DFT results

Ba2LaBiO6 in C2/m | PBEsol | computed energy gap: 2.01 eV [measured: optical gap = 1.77 eV (monoclinic double perovskite, powder, diffuse reflectance)]
CaSnC2O6 in R-3, +3% biaxial strain in the (0001) plane, other dimensions held | LDA | computed energy gap: 3.41 eV
ScTaO4 in P21, +3% shear strain between [100] and [010] | rev-vdW-DF2 | computed energy gap: 3.18 eV
Sr2PtAl in R3m, +1.2% biaxial strain in the (0001) plane | HSE06 | computed energy gap: 0.00 eV
SeO2 in Pmc21, -1.5% biaxial strain in the (100) plane | TASK | computed energy gap: 4.69 eV
Pd8Sn2Bi in C2/m, -1.6% uniaxial strain along [100] | PBEsol | computed energy gap: 0.00 eV
Ti2NbMoS8 in Pmm2, -2% uniaxial strain along [100] | optB88-vdW | computed energy gap: 0.00 eV
layered LiNiO2 in R-3m | PBEsol | computed energy gap: 0.00 eV [measured: band gap = 0.4 eV (powder)]
Rb3ErV2O8 in P-3m1 | PBEsol0 (remark: not the ground state) | computed energy gap: 5.69 eV
TiGeO4 in I-4m2 | GLLB-SC | computed energy gap: 4.52 eV
C2H8FN4O4P in Cc, -1.5% uniaxial strain along [001] | DD-RSH-CAM | computed energy gap: 9.61 eV
CsCl-type TiRu | SCAN+rVV10 | computed energy gap: 0.00 eV [measured: band gap = 0 eV (B2, a metal, no gap)]